* ordered Sn<sub>0.5</sub>Si<sub>0.5</sub>O<sub>2</sub> (Cc): mBJ electron effective mass 0.72 electron masses
* Al3 As3 Ga1 Sb1 (Pmm2): B3PW91 calculated band gap 2.04 eV
* Hf1 N3 Nb1 Zr1 (I4mm), +2% biaxial strain in the (110) plane, other dimensions held: r²SCAN (remark: doubtful: the average over energy may be far from the value at the Fermi level itself, and can even change the other way) density of states within about 0.2 eV of the Fermi level 0.325 states/eV per atom
* CaGdCuO4 (I4mm), on the lattice of SrGdCuO4: GGA-PBEsol mean distance to the nearest neighbour 2.058 Å, mean distance from the Ca site to its 9 nearest neighbours 2.612 Å
* L12 Ti3Al (Pm-3m): GGA-PBEsol volume 16.1 Å³ per atom; vs experiment: Ti3Al (P63/mmc): volume 16.72 Å³/atom (300 K, diffraction)
* Al1 Ga2 N4 Y1 (Pm), -0.8% uniaxial strain along [100]: GGA-PBEsol calculated smallest direct gap 1.754 eV
* Mg2 Pt1 (P6<sub>2</sub>22): DFT-LDA density of states within about 0.4 eV of the Fermi level 0.339 states/eV per atom
* Bi2 Ca1 O6 Sn1 (R-3), -0.75% biaxial strain in the (0001) plane: AM05 calculated band gap 2.75 eV
* ordered Ge<sub>0.5</sub>Si<sub>0.5</sub>O<sub>2</sub> (Cmmm), -1% uniaxial strain along [100]: GGA-PBE lowest optical phonon at the zone centre (negative if imaginary) 182.0 cm⁻¹, mean electronic relative permittivity 3.932
* HfW2Mo3N6 (P-3m1): GGA-PBEsol lattice constant a 2.860 Å, lattice constant c 17.15 Å, density 12.55 g/cm³, mean distance to the nearest neighbour 2.170 Å, shortest distance from N to its first shell of neighbours 2.158 Å, longest distance from N to its first shell of neighbours 2.242 Å
* L11 NiCu, -3.6% biaxial strain in the (0001) plane, other dimensions held: GGA-PBEsol density of states within about 0.2 eV of the Fermi level 0.747 states/eV per atom, mean Fermi velocity 3.945 10⁵ m/s, energy relative to the unstrained cell 50.64 meV/atom, mean in-plane stress, positive in tension -21.99 GPa
* PtSTe (P21/m): PBE+D3(BJ) lattice constant a 4.933 Å, lattice constant b 3.842 Å, lattice constant c 6.605 Å, density 9.415 g/cm³, mean distance to the nearest neighbour 2.500 Å
* C1 I4 Pb4 (I4/mmm), on the lattice of Ca4CI4: GGA-PBEsol calculated band gap 0.00 eV
* Mo2 N3 Ta1 (P-3m1), at 1.5 GPa: GGA-PBEsol volume 10.1 Å³ per atom
* Ge1 S3 Se1 Sn1 (P1), -1.5% uniaxial strain along [001]: GW (G0W0 from PBE) calculated smallest direct gap 2.879 eV
* ordered ZnS<sub>0.5</sub>Te<sub>0.5</sub> (R3m): MACE-MPA-0 (machine-learned potential) shear modulus (Hill average) 21.08 GPa, Young's modulus (Hill average) 55.26 GPa, elastic constant C11 82.02 GPa, elastic constant C12 33.09 GPa, elastic constant C13 26.77 GPa, elastic constant C33 101.9 GPa
* I2 N2 Sr2 Ti1 (I4/mmm): GGA-PBEsol volume 22.8 Å³ per atom
* Cr1 O12 W3 (Pmm2): WC (remark: doubtful: it includes the strain energy of another functional's geometry) formation energy -1.99 eV per atom
* Mo1 Nb2 S8 W1 (P-6m2), +1% uniaxial strain along [11-20], other dimensions held: rev-vdW-DF2 (remark: doubtful) density of states within about 0.4 eV of the Fermi level 0.363 states/eV per atom
* phosphorus pentaselenide (Fdd2), -1.2% biaxial strain in the (100) plane: PBE+rVV10L electron effective mass 0.54 electron masses
* Co3 Cr1 (R-3m): MEAM (force field) volume 11.2 Å³ per atom
* Sr2TiMnO6 (P4/mmm): r²SCAN (remark: not the ground state) largest spin moment on one atom 2.519 μB
* zirconium disulfide (Pca2<sub>1</sub>): GFN1-xTB (tight binding) volume 20.4 Å³ per atom
* Li4SiGeO6 (Cm), -2.4% uniaxial strain along [001]: vdW-DF2 calculated band gap 3.67 eV
* gallium nitride: GGA-PBEsol static dielectric constant 10.5; vs experiment: static permittivity 9 (hexagonal, 298 K)
* Bi1 Ni1 Sc1 (F-43m), on the lattice of YNiBi: r²SCAN magnetic moment 0.00 μB per atom
* aluminum antimonide, sheet: rSCAN ionization energy 5.22 eV
* Ge1 O8 Zr3 (C222), on the lattice of HfZr3O8: HSEsol calculated band gap 4.76 eV
* Ag3 Al4 Cu3 La2 (Amm2): GGA-PBE lattice constant a 8.725 Å, lattice constant b 5.456 Å, lattice constant c 9.535 Å, density 6.584 g/cm³, mean distance to the nearest neighbour 2.724 Å
* ordered Ge<sub>0.5</sub>Si<sub>0.5</sub>C (R3m): PET-OMat-S (machine-learned potential) lowest optical phonon at the zone centre (negative if imaginary) 204.1 cm⁻¹
* ordered Si<sub>1.5</sub>Ge<sub>0.5</sub>C (P3m1): PET-MAD-S 1.6 (machine-learned potential) formation energy 0.17 eV per atom
* W2CSi (R-3m), at 1.5 GPa: WC density of states within about 0.2 eV of the Fermi level 0.546 states/eV per atom, mean Fermi velocity 5.056 10⁵ m/s